## triclinic FeGeO₃ (space group P1̄)
r2SCAN, averaged at 300 K results
average effective mass of holes: 2.86 m_0

## monoclinic Be₅Pd₂Y (space group C2/m)
r²SCAN results
crystal density: 5.83 g/cm^3
E_hull (compound itself excluded from the hull): 72 meV atom⁻¹
Fermi-level density of states: 0.38 per eV per atom

## Ge4Te3Se (space group R3m)
r2SCAN+rVV10 results
net magnetic moment μ: 0.00 μB per atom

## GdCo4B4 (space group P42/nmc)
PBEsol, quasi-harmonic to first order results
mean linear CTE (300–1000 K, PBEsol): 7.8 ppm/K
average linear thermal expansion coefficient at 300 K (PBEsol): 6.3 ppm/K
thermodynamic Gruneisen parameter γ_th from PBEsol at T = 300 K: 1.33
thermal pressure coefficient αK_T at 300 K (PBEsol): 4.60 MPa/K

## cubic RaLiBr₃ (space group Pm3̄m)
HSE06 results
computed E_g^dir: 4.81 eV

## rhombohedral LiNa₃K₂Sb₂ (space group R3m)
r2SCAN with spin-orbit coupling results
E_g (r2SCAN+SOC): 1.44 eV

## rhombohedral Cd₂SrO₃ (space group R3m)
r²SCAN results
crystal density: 6.43 g/cm^3
E_hull (compound itself excluded from the hull): 94 meV atom⁻¹
cohesive energy: 3.82 eV/atom

## orthorhombic AuAgBr₂ (space group Ibam)
vdW-DF-cx results
crystal density: 7.39 g/cm^3

## cubic BeBa₂F₆ (space group Fm3̄m)
HSE06 results
computed E_g^dir: 8.93 eV
crystal density: 5.29 g/cm^3
E_hull (compound itself excluded from the hull): 158 meV atom⁻¹

## Pd5AgP (space group P4/mmm)
r²SCAN results
mean atomic volume: 15.3 A^3/atom

## GeO(SO4) (space group C2/c)
r²SCAN results
optical dielectric constant: 3.06

## orthorhombic Ni₂Sr₅Se₃ (space group Cmmm)
r²SCAN results
formation energy: -1.37 eV/atom

## rhombohedral BiSb (space group R3̄m)
r2SCAN+rVV10 results
formation energy: 0.01 eV/atom

## tetragonal NiTe (space group P4/nmm)
r2SCAN+rVV10 results
mean atomic volume: 20.8 A^3/atom
expt.: NiTe (P63/mmc): volume = 18.15 Å³/atom (diffraction)

## orthorhombic Be₂CuBS₄ (space group Pmc2₁)
r²SCAN results
formation energy: -0.83 eV/atom

## LuNi2Ge2 (space group I4/mmm)
r²SCAN results
charge-current spin polarization P_j (majority spin positive): 0.0 %
min. plasma freq. over all directions: 4.53 eV
highest Drude plasma frequency along any direction: 5.99 eV
ρλ: 10.7 10⁻¹⁶ Ω m²
resistivity times electron mean free path along the axis where the product is smallest: 8.6 10⁻¹⁶ Ω m²
highest ρλ among the transport axes: 12.2 10⁻¹⁶ Ω m²

## SrGa2Sb2O7 (space group R32)
r²SCAN results
crystal density: 4.77 g/cm^3
E_hull (compound itself excluded from the hull): 32 meV atom⁻¹
cohesive energy: 4.72 eV/atom

## trigonal Rb₃Sb₂Br₉ (space group P3̄m1)
r2SCAN+rVV10 results
mean atomic volume: 35.5 A^3/atom
expt.: volume = 37.89 Å³/atom (diffraction)

## monoclinic TiHfCa₂O₆ (space group P2₁/c)
r²SCAN results
mean atomic volume: 11.9 A^3/atom

## orthorhombic Au₂ZnBr₃Cl (space group Ima2)
r2SCAN+rVV10 results
formation energy: -0.52 eV/atom

## 2H-WS₂
rev-vdW-DF2 results
net magnetic moment μ: 0.00 μB per atom

## rhombohedral Ga₃InTeSe₃ (space group R3m)
r2SCAN+rVV10 with independent particles and HSE06's gap, at long wavelengths results
IPA birefringence Δn(0) in the static limit: 0.034
static refractive index in the independent-particle approximation: 2.78

## monoclinic SnS₂O₆F₂ (space group P2₁/c)
r2SCAN+rVV10 results
crystal density: 3.38 g/cm^3
E_hull (compound itself excluded from the hull): 47 meV atom⁻¹
cohesive energy: 4.20 eV/atom

## tetragonal BiMg₂RbTe (space group I4mm), temperature: 300
r2SCAN+rVV10 results
lattice thermal conductivity along the most conductive direction at 300 K (BTE, r2SCAN): 1.93 W/(m·K)
300 K lattice thermal conductivity (LTC) in the lowest-κ direction from r2SCAN Boltzmann transport calculations: 0.62 W/(m·K)
max/min LTC anisotropy at 300 K (DFT-r2SCAN + BTE): 3.11
isotropic average of the lattice thermal conductivity tensor at 300 K without isotopic disorder (phonon Boltzmann equation, r2SCAN meta-GGA): 1.53 W/(m·K)
r2SCAN BTE coherent share of κ_lat at 300 K: 4 %
Γ_4ph/Γ_total of heat-carrying phonons at 300 K (r2SCAN, BTE): 17 %